| Formula | Space group | System | Functional | Result | expt. |
|---|---|---|---|---|---|
| Fe1 Zn1 | No. 123 | - | r²SCAN | lattice constant a 2.537 Å; unit-cell parameter c 3.886 Å; volumetric mass density 8.047 g/cc; average distance from each atom to its closest neighbor 2.537 Å; separation of the closest pair of atoms 2.537 Å | - |
| Ge1 Na4 O4 | No. 2 | sulfur incorporated on the oxygen sublattice (site 2 of 4), substituted fraction x = 1/16 | r²SCAN | lattice constant a 5.664 Å; b-axis lattice constant 5.811 Å; unit-cell parameter c 8.735 Å; mean distance between the dopant and the closest atom 2.200 Å; volumetric strain based on volume per atom 4.239 % | - |
| Cr4 Cu1 In1 Se8 | No. 119 | chlorine incorporated on the selenium sublattice (next to 3 Cr and 1 Cu), substituted fraction x = 1/16 | PBEsol | lattice constant a 7.445 Å; unit-cell parameter c 10.53 Å; average distance from the dopant site to its 4 nearest neighbors 2.607 Å; volumetric strain based on volume per atom 0.773 % | - |
| Nb1 Rh1 | No. 123 | - | PBEsol | lattice constant a 2.831 Å; unit-cell parameter c 3.825 Å | a = 2.842, c = 3.809 Å (diffraction) |
| KBa2O6I | R-3 | - | r²SCAN | lattice constant a 6.213 Å; unit-cell parameter c 14.61 Å | - |
| Ba1 O3 Ti1 | No. 11 | cesium incorporated on the barium sublattice, substituted fraction x = 1/6 | HSE06 | lattice constant a 5.766 Å; b-axis lattice constant 5.281 Å; unit-cell parameter c 6.875 Å; average distance from the dopant site to its 5 nearest neighbors 3.011 Å; volumetric strain based on volume per atom 2.583 % | - |
| ordered NbAs0.375P0.625 | No. 38 | silicon incorporated on the phosphorus sublattice (site 4 of 4), substituted fraction x = 1/10 | r²SCAN | lattice constant a 3.402 Å; b-axis lattice constant 6.758 Å; unit-cell parameter c 23.16 Å; average distance from the dopant site to its 6 nearest neighbors 2.581 Å; volumetric strain based on volume per atom 0.329 % | - |
| Al1 Ba1 F1 O4 Sr2 | No. 140 | - | HSE06 | lattice constant a 6.902 Å; unit-cell parameter c 11.20 Å | - |
| Bi1 O2 | No. 2 | - | r²SCAN | lattice constant a 5.164 Å; b-axis lattice constant 5.605 Å; unit-cell parameter c 6.726 Å | - |
| ordered Zr0.5Ti0.5TaN2 | No. 25 | - | r²SCAN | lattice constant a 3.003 Å; b-axis lattice constant 5.450 Å; unit-cell parameter c 5.226 Å | - |
| ordered CdS0.75Se0.25 | No. 156 | aluminum incorporated on the cadmium sublattice (site 2 of 4), with 6.25% aluminum | r²SCAN | lattice constant a 4.198 Å; unit-cell parameter c 13.74 Å; average distance from the dopant site to its 4 nearest neighbors 2.392 Å; volumetric strain based on volume per atom -0.312 % | - |
| ordered Hf0.5Ti0.5O2 | No. 30 | palladium incorporated on the titanium sublattice, substituted fraction x = 1/4 | r²SCAN | lattice constant a 5.074 Å; b-axis lattice constant 4.762 Å; unit-cell parameter c 5.612 Å; average distance from the dopant site to its 4 nearest neighbors 2.001 Å; volumetric strain based on volume per atom 0.218 % | - |
| Lu1 Rh1 Sn1 | No. 189 | - | r²SCAN | lattice constant a 7.539 Å; unit-cell parameter c 3.661 Å; volumetric mass density 10.96 g/cc; average distance from each atom to its closest neighbor 2.811 Å; separation of the closest pair of atoms 2.721 Å | a = 7.529, c = 3.646 Å (Fe2P type, X-ray diffraction) |
| C2 N1 Se3 Zr6 | No. 12 | chlorine incorporated on the selenium sublattice (site 1 of 2), substituted fraction x = 1/9 | r²SCAN | lattice constant a 6.039 Å; b-axis lattice constant 10.46 Å; unit-cell parameter c 6.582 Å; average distance from the dopant site to its 6 nearest neighbors 2.872 Å; volumetric strain based on volume per atom -0.093 % | - |
| Se8 Sn3 Zr1 | No. 2 | indium incorporated on the tin sublattice (site 1 of 2), substituted fraction x = 1/6 | r²SCAN+rVV10 | lattice constant a 3.809 Å; b-axis lattice constant 6.663 Å; unit-cell parameter c 12.80 Å; average distance from the dopant site to its 6 nearest neighbors 2.744 Å; volumetric strain based on volume per atom -1.012 % | - |
| Ge4 La2 Mn1 Ni3 | No. 115 | indium incorporated on the germanium sublattice (site 1 of 3), substituted fraction x = 1/16 | r²SCAN | lattice constant a 4.208 Å; unit-cell parameter c 10.10 Å; average distance from the dopant site to its 4 nearest neighbors 2.543 Å; volumetric strain based on volume per atom 1.114 % | - |
| Co2 Cu5 Pt1 | No. 65 | - | r²SCAN | lattice constant a 5.124 Å; b-axis lattice constant 7.341 Å; unit-cell parameter c 5.131 Å | - |
| Cr1 Rb1 Se2 | No. 164 | chlorine incorporated on the selenium sublattice, substituted fraction x = 1/18 | r²SCAN | lattice constant a 3.859 Å; unit-cell parameter c 7.802 Å; average distance from the dopant site to its 3 nearest neighbors 2.799 Å; volumetric strain based on volume per atom 0.560 % | - |
| Pb4CdS5 | I4/m | - | HSE06 | lattice constant a 9.269 Å; unit-cell parameter c 5.925 Å; volumetric mass density 7.187 g/cc; average distance from each atom to its closest neighbor 2.791 Å; separation of the closest pair of atoms 2.728 Å | - |
| Al4 Co2 Ni1 | No. 160 | - | r²SCAN | lattice constant a 2.714 Å; unit-cell parameter c 41.91 Å; volumetric mass density 5.302 g/cc; average distance from each atom to its closest neighbor 2.469 Å; separation of the closest pair of atoms 2.444 Å | - |
| C4 O1 Zr5 | No. 12 | silicon incorporated on the carbon sublattice (site 1 of 2), substituted fraction x = 1/12 | r²SCAN | lattice constant a 5.825 Å; b-axis lattice constant 3.363 Å; unit-cell parameter c 13.81 Å; average distance from the dopant site to its 6 nearest neighbors 2.537 Å; volumetric strain based on volume per atom 3.428 % | - |
| As1 Au1 Sr1 | No. 187 | - | r²SCAN | lattice constant a 4.451 Å; unit-cell parameter c 4.376 Å; volumetric mass density 7.950 g/cc; average distance from each atom to its closest neighbor 2.838 Å; separation of the closest pair of atoms 2.570 Å | - |
| Ni6 Pt1 | No. 166 | - | PBEsol | lattice constant a 2.547 Å; unit-cell parameter c 42.33 Å; volumetric mass density 11.47 g/cc; average distance from each atom to its closest neighbor 2.452 Å; separation of the closest pair of atoms 2.432 Å | - |
| ZnTe | F-43m | Zr substituting for Zn, 1 in 16 | HSE06 | lattice constant a 6.184 Å; average distance from the dopant site to its 4 nearest neighbors 2.850 Å; volumetric strain based on volume per atom 1.899 % | - |
| In3 S6 Sb1 | No. 11 | - | r²SCAN | lattice constant a 10.79 Å; b-axis lattice constant 3.879 Å; unit-cell parameter c 12.63 Å | - |
| ordered Hf0.75Ti0.25P | - | (11-20)-oriented film, film thickness ~7 Å | PBEsol | lattice constant a 6.216 Å; b-axis lattice constant 12.12 Å; average distance from each atom to its closest neighbor 2.450 Å; vertical height h between the lowest and highest atoms 5.944 Å | - |
| Se8 Sn1 V2 Zr1 | No. 10 | - | rVV10 | lattice constant a 6.553 Å; b-axis lattice constant 3.646 Å; unit-cell parameter c 12.06 Å | - |
| Ge3Si | Pmma | Pb substituting for Ge (site 3 of 3), 1 in 24 | r²SCAN | lattice constant a 3.990 Å; b-axis lattice constant 3.999 Å; unit-cell parameter c 11.28 Å; average distance from the dopant site to its 4 nearest neighbors 2.613 Å; volumetric strain based on volume per atom 2.087 % | - |
| H6 Li1 Na2 Rh1 | No. 164 | cadmium incorporated on the sodium sublattice, substituted fraction x = 1/6 | r²SCAN | lattice constant a 5.089 Å; unit-cell parameter c 4.982 Å; volumetric strain based on volume per atom -3.065 % | - |
| As2 Bi3 La6 Sb1 | No. 2 | - | r²SCAN | lattice constant a 4.579 Å; b-axis lattice constant 9.202 Å; unit-cell parameter c 10.27 Å | - |
| hexagonal Nb5Si3 | - | arsenic incorporated on the silicon sublattice, substituted fraction x = 1/12 | r²SCAN | lattice constant a 7.545 Å; unit-cell parameter c 5.270 Å; average distance from the dopant site to its 11 nearest neighbors 2.828 Å; volumetric strain based on volume per atom 0.269 % | - |
| Cu1 Ir1 Ni6 | No. 123 | iron incorporated on the nickel sublattice (next to 4 Ir and 8 Ni), substituted fraction x = 1/24 | PBEsol | lattice constant a 3.545 Å; unit-cell parameter c 7.005 Å; average distance from the dopant site to its 12 nearest neighbors 2.511 Å; volumetric strain based on volume per atom 0.333 % | - |